Simulation summary

[PBEsol] WTe2, Se substituting for Te in a sheet, 1 in 24: ionization potential (IP) = 4.75 eV
[r2SCAN] HfO₂ [P4₂/nmc, no. 137], (1 0 0)-oriented surface, film 9.0 angstroms in thickness: ionization potential (IP) = 5.29 eV
[revPBE] Cd₂MgSe₃ [P6₃mc, no. 186], (10-10)-oriented surface, film 11.3 angstroms in thickness: ionization potential (IP) = 5.78 eV
[PBE] CuPt-ordered In₀.₅Ga₀.₅As [R3m, no. 160], (11-20)-oriented surface, film 8.3 angstroms in thickness: ionization potential (IP) = 4.86 eV
[PBEsol] ordered Sc₀.₅Ga₀.₅N [Pmc2₁, no. 26], (0 1 0)-oriented surface, film 5.9 angstroms in thickness: ionization potential (IP) = 3.83 eV
[PBEsol] antifluorite Li₂Se, (1 1 1)-oriented surface, film 13.7 angstroms in thickness: ionization potential (IP) = 4.57 eV
[HSE06] trigonal Te [P3121], (0001) surface, 6.0 Å film: ionization potential (IP) = 5.93 eV; vs experiment: Te (P3121): ionisation energy 4.9 eV (photoemission threshold)
[r2SCAN] ordered In₀.₄Ga₀.₆As [I-4m2, no. 119], (1 0 0)-oriented surface, film 8.2 angstroms in thickness: ionization potential (IP) = 5.09 eV
[PBEsol] Li2MnO2F [Cc], (010) surface, 13.1 Å film: ionization potential (IP) = 4.03 eV
[LDA] O₂Si, (001) thin film, t ≈ 9 Å, outermost O atoms replaced with Se: ionization potential (IP) = 6.65 eV
[LDA] ordered In₀.₅Ga₀.₅Se [P-3m1, no. 164], 2D sheet, 1L nanosheet (remark: doubtful): ionization potential (IP) = 6.22 eV
[RPBE] GeMgN₂ [P3m1, no. 156], (11-20)-oriented surface, film 8.0 angstroms in thickness: ionization potential (IP) = 4.53 eV
[PBEsol] As₂Ga₂InSb [P3m1, no. 156], (11-20)-oriented surface, film 4.3 angstroms in thickness: ionization potential (IP) = 5.04 eV
[PBE] GaIn₂P₃ [I-4m2, no. 119], (1 0 0)-oriented surface, film 6.1 angstroms in thickness: ionization potential (IP) = 5.10 eV
[HSE06@PBE] HfSe₈Sn₃ [P-3m1, no. 164], 2D sheet, 3-layer slab: ionization potential (IP) = 6.41 eV
[vdW-DF-C09] MgZn3O4 [P3m1], (11-20) surface, 4.9 Å film: ionization potential (IP) = 5.85 eV
[PBE] ordered Mg₀.₆Zn₀.₄O [C2/m, no. 12], (1 0 0)-oriented surface, film 4.3 angstroms in thickness: ionization potential (IP) = 4.17 eV
[RPBE] GaInTe₅ [I-4, no. 82], (1 0 0)-oriented surface, film 7.9 angstroms in thickness: ionization potential (IP) = 5.23 eV
[PBEsol] ordered WSe₀.₅Te₁.₅ [C2/m, no. 12], 2D sheet, 1L nanosheet (remark: doubtful): ionization potential (IP) = 4.68 eV
[r2SCAN+rVV10] RhS₄Ta, 2D sheet: ionization potential (IP) = 6.18 eV
[HSE06@PBE] ordered Sn₀.₅Ge₀.₅O₂ [Pmn2₁, no. 31], (1 0 0)-oriented surface, film 7.7 angstroms in thickness: ionization potential (IP) = 8.03 eV
[LDA+SOC] orthorhombic GeS [Pnma, no. 62], 2D sheet, 3-layer slab: ionization potential (IP) = 5.13 eV; vs experiment: GeS (orthorhombic (GeS-type, Pnma)): ionisation energy 5.7 eV (photoemission)
[PBE] PbSe₂Sn [P4/nmm, no. 129], (1 0 0)-oriented surface, film 4.3 angstroms in thickness: ionization potential (IP) = 4.73 eV
[LDA] ordered CdS₀.₅Se₀.₅ [P4/mmm, no. 123], (1 1 0)-oriented surface, film 5.5 angstroms in thickness: ionization potential (IP) = 5.43 eV